DFT results

| compound | symmetry | case | observed | functional | remark | result |
|---|---|---|---|---|---|---|
| tetragonal CrV2ZnN | P4/mmm, No. 123 | on the lattice of CrFe2ZnN | - | r2SCAN | doubtful | electronic density of states near the Fermi level (within about 0.2 eV) 0.846 states/eV per atom; arithmetic mean of the Voigt and Reuss shear moduli 92.03 GPa; VRH Young's modulus 241.8 GPa; second-order elastic constant C11 386.8 GPa; second-order elastic constant C12 139.6 GPa; second-order elastic constant C13 145.2 GPa |
| C14H14F2N2OZn | P-1 | - | - | r²SCAN+D3(BJ) | doubtful | hole eff. mass (directional harmonic avg.) 1.824 m_e |
| trigonal RhSn4 | P3121, No. 152 | - | - | r²SCAN-L | - | electronic density of states near the Fermi level (within about 0.4 eV) 0.310 states/eV per atom |
| ZnCdHg3S2Te3 | Pm | - | - | PBEsol | - | cell volume per atom 29.2 Å^3/atom |
| half-Heusler TiPtGe | F-43m | -1.2% biaxial strain in the (110) plane | - | TASK | - | calculated direct band gap 2.083 eV |
| CuFeO2 | P63/mmc | spins up-up-down-down | CuFeO2 (R-3m): ordered moment = 4.4 μB (for Fe, by neutron diffraction) | LDA (VWN) | - | maximum spin magnetic moment on a single atom 0.998 Bohr magnetons; energy relative to the FM-initialized state 3.447 meV per Fe atom |
| trigonal TiSnPtSe6 | P3m1, No. 156 | - | - | rev-vdW-DF2 | - | reflectance (589 nm) 46.25 %; index of refraction at 589 nm 3.492; Im(ñ) at 589 nm 2.410; index of refraction at 193 nm 1.366; Im(ñ) at 193 nm 2.121 |
| hexagonal Sc4ZnC2Pb | P-6m2, No. 187 | - | - | LAK | - | calculated VBM–CBM gap 0.00 eV |
| monoclinic IrPt5 | C2/m, No. 12 | at 16 GPa | - | r2SCAN | - | length of lattice vector a 9.038 Å; length of lattice vector b 2.733 Å; unit cell dimension c 7.721 Å; calculated density 22.47 g/cc; average nearest-neighbor distance 2.702 Å; shortest Pt–neighbor distance in the first coordination shell 2.690 Å |
| tetragonal LaSb2 | P4/nmm, No. 129 | - | - | r2SCAN | doubtful: it relaxed to a cell whose proportions differ from the given one's by over 8% | electronic density of states near the Fermi level (within about 0.4 eV) 0.743 states/eV per atom |
| rhombohedral Rb3K2HgSb2 | R-3m, No. 166 | - | - | PET-OMAD-S (machine-learned potential) | - | second-order elastic constant C44 4.20 GPa; Poisson's ratio from the Hill-averaged bulk and shear moduli 0.275; polycrystalline P-wave velocity 2.304 km s⁻¹; vt (polycrystal) 1.283 km s⁻¹; θD^el 124.6 K |
| triclinic C18H16N2S4 | P-1, No. 2 | - | - | DD-RSH-CAM | - | calculated VBM–CBM gap 2.42 eV |
| hexagonal K4Na2PBi | P-6m2, No. 187 | - | - | HSE06 | - | cell volume per atom 35.1 Å^3/atom |
| monoclinic Ir2Ni | C2/m, No. 12 | - | - | SevenNet-0 (machine-learned potential) | - | cell volume per atom 13.4 Å^3/atom |
| monoclinic Zr2ReTe6 | C2/m, No. 12 | - | - | LDA | - | calculated VBM–CBM gap 0.00 eV |
| CoB2O4 | C2/c | spins parallel | - | r2SCAN | - | maximum spin magnetic moment on a single atom 2.664 Bohr magnetons |
| cubic GaP | Pa-3, No. 205 | - | GaP (F-43m): volume = 20.24 Å³/atom (diffraction) | PET-OMAD-S (machine-learned potential) | - | cell volume per atom 18.4 Å^3/atom |
| cubic LiLuNiSi | F-43m, No. 216 | - | - | PBEsol | - | cell volume per atom 13.9 Å^3/atom |
| tetragonal Ir2Ni4Ga2C | P4/mmm, No. 123 | - | - | MACE-MPA-0 (machine-learned potential) | - | lowest ω_opt(Γ) (< 0 if imaginary) -33.69 cm-1 |
| tetragonal Rh4AuMg3 | P4/mmm, No. 123 | - | - | r2SCAN | - | cell volume per atom 15.0 Å^3/atom |
| tetragonal Ag5Al2 | I4/mmm, No. 139 | at 5 GPa | - | HSE06 | - | calculated VBM–CBM gap 0.00 eV |
| orthorhombic BaMgLa2O5 | Immm, No. 71 | - | - | HSE06 | - | calculated VBM–CBM gap 4.05 eV |
| Cd2FeO3Cl | P4/nmm | - | - | optB88-vdW | doubtful: it includes the strain energy of another functional's geometry | formation energy from the elements -1.36 eV/atom |
| CsNa2As | R3m | - | - | PBEsol | without LO-TO splitting | highest phonon wavenumber at q = 0 (without LO–TO splitting) 207 cm-1 |